Calculated properties

LaLuS$_{2}$ (space group R3m, rhombohedral) | PBEsol | formation energy: -2.06 eV/atom
Sr$_{2}$FeH$_{6}$ (space group Fm-3m, cubic) | PBEsol (remark: doubtful) | hole mass (harmonic mean over directions): 7.670 m_e
NbWAl (space group Imma) | r²SCAN | formation energy: -0.13 eV/atom
ScSbTi$_{4}$O$_{11}$ (space group Cm, monoclinic) | PBEsol (remark: doubtful: the cell and its end members may not have kept one structure) | energy of mixing from Sc2Ti4O11 and Sb2Ti4O11 in the C2/m structure: 15.15 meV/atom
AuNiP (space group P4/nmm, tetragonal) | PBEsol | resistivity times mean free path, ρλ (along c): 9.581 10⁻¹⁶ Ω m²
Zn4SnSiO8 (space group I-4) | r²SCAN | static dielectric constant: 11.5
RbHI$_{2}$ (space group I4/mcm, tetragonal) | HSE06+BSE | binding energy of the lowest direct exciton: 0.743 eV | energy of the lowest bright exciton: 4.095 eV | refractive index at 589 nm with excitons: 2.120
Cs$_{2}$HfCl$_{2}$I$_{4}$ (space group C2/m, monoclinic) | r2SCAN+D3(BJ) | formation energy: -1.91 eV/atom
Sr$_{3}$SSe$_{2}$ (space group P-3m1, trigonal), uniaxial [1-100] strain of +0.5% | HSE06 | lattice constant a: 4.392 Å | lattice constant c: 10.71 Å | density: 4.213 g/cm³ | mean distance to the nearest neighbour: 3.085 Å | shortest distance from S to its first shell of neighbours: 3.051 Å | longest distance from S to its first shell of neighbours: 3.059 Å
Mg$_{4}$HgS$_{2}$Se$_{3}$ (space group R3m, rhombohedral) | HSE06 (remark: without LO-TO splitting) | highest zone-center phonon: 387 cm-1
CsRbK$_{2}$ZnP$_{2}$ (space group R3m, rhombohedral) | LDA (remark: without LO-TO splitting) | highest zone-center phonon: 428 cm-1
MgVSn (space group P4/nmm, tetragonal), at 4 GPa | HSE06 | density of states within about 0.2 eV of the Fermi level: 0.456 states/eV per atom
FeRu$_{3}$Ga$_{12}$ (space group Amm2, orthorhombic) | HISS | volume: 16.7 Å³/atom
AgAlSnS$_{4}$ (space group I-4, tetragonal), under biaxial strain of +1.6% in the (001) plane | r²SCAN | lattice constant a: 5.880 Å | lattice constant c: 9.895 Å | density: 3.707 g/cm³ | mean distance to the nearest neighbour: 2.328 Å | shortest distance from Sn to its first shell of neighbours: 2.418 Å | longest distance from Sn to its first shell of neighbours: 2.418 Å
HfSiO$_{4}$ (space group I4$_{1}$/amd, tetragonal) | PBEsol | lowest optical phonon at the zone centre (negative if imaginary): 135.4 cm⁻¹
MgRh$_{2}$NiC (space group P4/mmm, tetragonal) | PBEsol | volume: 12.2 Å³/atom
ordered Ga$_{0.2}$In$_{0.8}$N (space group Imm2, orthorhombic) | PBEsol | lowest optical phonon at the zone centre (negative if imaginary): 75.88 cm⁻¹
half-Heusler ZrIrSb, (001) biaxial strain, ε$_{∥}$ = -3.6%, ε$_{⊥}$ = 0 | HSE06 | computed band gap: 2.07 eV [expt.: unstrained ZrIrSb (F-43m): optical gap 1.9 eV (diffuse reflectance)]
CaNi$_{3}$ (space group R-3m, rhombohedral) | PBEsol+U | volume: 16.2 Å³/atom
MnCuAl (space group P4/nmm) | PBEsol | volume: 11.7 Å³/atom
Cu$_{5}$AgSi (space group P4/mmm, tetragonal), keeping the Pd$_{5}$AgSi lattice | HISS | density of states within about 0.2 eV of the Fermi level: 0.313 states/eV per atom
Al$_{3}$Ni$_{2}$ (space group Cmmm, orthorhombic) | PBEsol | formation energy: -0.54 eV/atom [expt.: Al3Ni2 (hexagonal, P-3m1): formation enthalpy -282.4 kJ/mol (298 K)]
NbSi (space group Pm-3m, cubic) | LDA (remark: doubtful: it includes the strain energy of another functional's geometry) | energy relative to the Cmcm structure: 374.7 meV/atom
kesterite-type Cu$_{2}$ZnSnSe$_{4}$, uniaxial [001] strain of -2% | PET-OMAD-S (machine-learned potential) | mean lattice thermal conductivity at 300 K: 6.219 W/(m K) | lattice thermal conductivity across the c axis at 300 K: 6.241 W/(m K) | lattice thermal conductivity along the c axis at 300 K: 6.177 W/(m K) | mean lattice thermal conductivity at 300 K with a single isotope of each element: 6.298 W/(m K) [expt.: unstrained Cu2ZnSnSe4 (I-4): thermal conductivity 3.2 W/(m K)]